Computed values

mBEEF run on HgK2Se (Fm-3m) finished: formation energy from the elements = -0.9 eV/atom
HSE12s run on AlH3 (alane) (Immm) finished: calculated band gap = 3.3 eV [experimental value: AlH3 (R-3c): optical gap = 3.72 eV (powder, UV-vis diffuse reflectance absorption edge)]
DFT (LDA) run on Be2SeTe (I-42d) finished: formation energy from the elements = -0.6 eV/atom
MACE-MPA-0 (machine-learned potential) run on Mo4WC5 (P-6m2) finished: elastic stiffness coefficient c44 = 129.1 GPa, ν_H = 0.313, polycrystalline P-wave velocity = 7.757 km s⁻¹, transverse sound velocity v_t of the polycrystalline aggregate = 4.047 km s⁻¹, Debye temperature from elastic wave velocities = 620.2 K
DFT-r2SCAN run on BiAgLi2F6 (R3) (remark: without LO-TO splitting) finished: top zone-centre optical mode = 427 1/cm
DFT (LDA) run on 2H-tungsten diselenide (P6_3/mmc), -1% strain applied along the [11-20] axis finished: calculated lowest direct bandgap = 1.531 eV [experimental value: unstrained WSe2 (2H, P63/mmc): smallest direct gap = 1.71 eV (77 K, A exciton transition energy, exciton binding not added)]
DFT-r2SCAN run on HgW8 (I4/mmm) finished: atomic volume = 16 Å³ per atom
HSE12s run on Rh2Ir (Immm) finished: electronic density of states near the Fermi level (within about 0.2 eV) = 0.765 states/eV per atom, mean magnitude of the group velocity on the Fermi surface = 6.029 10⁵ m/s
DFT-r2SCAN run on SnHfO4 (P-42_1m), (2+2) SL finished: orientation-averaged phonon thermal conductivity at room temperature = 23.20 W/m-K, lattice thermal conductivity perpendicular to the c axis at room temperature = 20.89 W/m-K, κ_L,c(300 K) = 27.81 W/m-K, isotopically pure lattice thermal conductivity κ_pure at room temperature, averaged over x, y and z = 23.57 W/m-K
DFT-PBEsol run on MgAg2SnSe4 (I-42m), -0.5% biaxial strain in the (100) plane finished: total energy per atom referenced to zero strain = 0.135 meV/atom, average of the two in-plane principal stresses (tension taken as positive) = -0.166 GPa
DFT-PBEsol run on AlGa2As3 (P3m1), ε_biax = +1.2% in the (0001) plane (remark: without LO-TO splitting) finished: top zone-centre optical mode = 368 1/cm
DFT-r2SCAN run on Mg2Zn2SSe3 (P3m1), -1% uniaxial strain along [11-20] finished: minimum optical phonon frequency ω_min at the Γ point (imaginary modes negative) = 39.86 1/cm, mean high-frequency relative permittivity = 5.063, static refractive index n(0) averaged over directions = 2.250
PBE0+SOC run on CaCs2H2F2 (I4/mmm), under an applied pressure of 2 GPa finished: calculated band gap = 5.3 eV
r²SCAN+SOC run on BiCd6Ba2Sb (Amm2) (remark: doubtful: it includes the strain energy of another functional's geometry) finished: formation energy from the elements = -0.5 eV/atom
r²SCAN+D3(BJ) run on HfTe2 (hafnium ditelluride) (R-3m) (remark: doubtful) finished: lattice parameter c = 41.17 Å
DFT-r2SCAN run on Ga5InSb6 (P3m1), (10-10)-plane biaxial strain: -3%, cell clamped out of plane finished: minimum optical phonon frequency ω_min at the Γ point (imaginary modes negative) = 24.18 1/cm
MACE-MPA-0 (machine-learned potential) run on MgRb2SiSe4 (I-42m), in the Rb2MgSiS4 lattice finished: minimum optical phonon frequency ω_min at the Γ point (imaginary modes negative) = 52.68 1/cm
rev-vdW-DF2 run on ZrCs2Br5I (I4mm), (100)-plane biaxial strain: +1.6%, cell clamped out of plane finished: calculated lowest direct bandgap = 2.208 eV
DFT-r2SCAN run on HgRb2Br3Cl (Cm), in the K2HgBr3Cl lattice (remark: without LO-TO splitting) finished: top zone-centre optical mode = 255 1/cm
DFT-HSE06 run on RhCoCs2S4 (Imm2) finished: formation energy from the elements = -0.8 eV/atom
MACE-MPA-0+D3(BJ) (machine-learned potential) run on MgLiKS2 (I-4m2) finished: elastic stiffness coefficient c44 = 6.67 GPa, ν_H = 0.275
rev-vdW-DF2 run on Zr3PtS3Se5 (P3m1) (remark: doubtful: the gap is so narrow that the bands may be crossed or inverted) finished: calculated lowest direct bandgap = 0.700 eV
PET-OMAD-S (machine-learned potential) run on GaAlSc6Si4 (C2/m), ε_biax = -1.6% in the (001) plane finished: atomic volume = 18 Å³ per atom
BEEF-vdW run on MoW4Nb (P-1) finished: calculated band gap = 0.0 eV
DFT (LDA) run on MgYIr2Ge2 (P-3m1) finished: calculated band gap = 0.0 eV
PET-OMat-S (machine-learned potential) run on Co2MoTa3 (Fmm2) finished: formation energy from the elements = -0.2 eV/atom
DFT-r2SCAN run on ZrSi3Ge4 (R3m) finished: atomic volume = 23 Å³ per atom
DFT-HSE06 run on Ta2WMoP4 (P3m1) finished: calculated band gap = 0.0 eV
PET-MAD-S 1.6 (machine-learned potential) run on Zn2AuMg3 (P4/mmm) finished: elastic stiffness coefficient c44 = 54.58 GPa, ν_H = 0.298
DFT (LDA) run on LaAuAl6 (P4/mmm) finished: calculated band gap = 0.0 eV
DFT-PBEsol run on WNb3O8 (Pm-3m), +1.6% strain applied along the [111] axis (remark: without LO-TO splitting) finished: top zone-centre optical mode = 553 1/cm
DFT-PBEsol run on Sn2PbHgTe4 (P2/m) finished: mass density = 7.832 g/cc, nearest-neighbor distance averaged over all atoms = 3.102 Å, lattice parameter along the a axis = 7.668 Å, b-axis length = 4.420 Å, lattice parameter c = 7.700 Å, ∠(a, c) of the conventional cell = 110.2 degrees